Computed values

| compound | symmetry | case | theory | remark | result | experiment |
|---|---|---|---|---|---|---|
| SrZrF6 | Fm-3m | - | DFT-LDA | - | computed band gap E<sub>g</sub> 6.77 eV | - |
| hcp Fe | - | (11-20) plane strained biaxially by +1.5% | PET-OMat-S (machine-learned potential) | - | ΔE vs. the undeformed cell 5.293 meV atom⁻¹; avg. in-plane stress (+ = tension) 4.773 GPa | - |
| In3NAs2 | P3m1 | -2% biaxial strain in the (10-10) plane | r²SCAN | - | lattice constant c 9.870 Å; crystal density 6.007 g/cm3; mean nearest-neighbour distance 2.385 Å; shortest bond length from In to its first coordination sphere 2.149 Å; first-shell In bond distance (max.) 2.605 Å; lattice strain Δd/d<sub>0</sub> of the (10-10) planes 2.178 % | - |
| cubic RuPdP | F-43m | - | SOGGA | without LO-TO splitting | maximum zone-center phonon frequency (no LO-TO splitting) 344 cm^-1 | - |
| tetragonal Fe2B | I4/mcm | - | HSE03 | - | average volume per atom 9.5 Å^3/atom | volume = 9.24 Å³/atom (diffraction) |
| K3P | P63/mmc | - | HSE | - | computed smallest valence-to-conduction band gap at the same k-point 0.900 eV | - |
| tetragonal NaHS | I4/m | (001) plane strained biaxially by +2.4% | r²SCAN | - | a 7.482 Å; lattice constant c 7.804 Å; crystal density 1.705 g/cm3; mean nearest-neighbour distance 1.865 Å; shortest bond length from H to its first coordination sphere 1.351 Å; first-shell H bond distance (max.) 1.351 Å | unstrained NaHS (rhombohedral, R-3m): density = 1.79 g/cm³ |
| scheelite-type YVO<sub>4</sub> | - | (100) plane strained biaxially by -2% | MACE-MPA-0+D3(BJ) (machine-learned potential) | - | average volume per atom 11.9 Å^3/atom | unstrained YVO4 (I41/amd): volume = 13.28 Å³/atom (diffraction) |
| tetragonal PbO | I4/m | - | mBJ | - | computed band gap E<sub>g</sub> 2.06 eV | PbO (tetragonal alpha-PbO (litharge), P4/nmm): band gap = 1.8 eV (single crystal, reflectivity) |
| tetragonal La<sub>2</sub>Mn<sub>2</sub>O<sub>3</sub>S<sub>2</sub> | I4/mmm | in the La<sub>2</sub>Fe<sub>2</sub>O<sub>3</sub>S<sub>2</sub> lattice | rev-vdW-DF2+SOC | - | magnetic moment per atom 0.95 μ_B/atom | - |
| orthorhombic TaNb<sub>2</sub>V<sub>2</sub> | Cmcm | - | PET-MAD-S 1.6 (machine-learned potential) | - | bulk modulus B 141 GPa | - |
| hexagonal FrLuTe<sub>2</sub> | P6<sub>3</sub>/mmc | - | r²SCAN | - | directional harmonic mean hole mass ⟨1/m<sub>h</sub>*⟩⁻¹ 0.411 m_e | - |
| monoclinic LiScBr<sub>4</sub> | P2/m | - | optB88-vdW | - | average volume per atom 27.3 Å^3/atom | - |
| rhombohedral Al<sub>5</sub>As<sub>2</sub>Sb<sub>3</sub> | R-3m | (11-20) plane strained biaxially by -2% | HSE | - | computed band gap E<sub>g</sub> 0.00 eV | - |
| CdZn2STe2 | I-4m2 | +3% uniaxial strain along [001], other dimensions held | vdW-DF-C09 | - | computed band gap E<sub>g</sub> 0.74 eV | - |
| hexagonal Ru<sub>3</sub>Zn | P-6m2 | (10-10) plane strained biaxially by +2% | HSE | - | computed band gap E<sub>g</sub> 0.00 eV | - |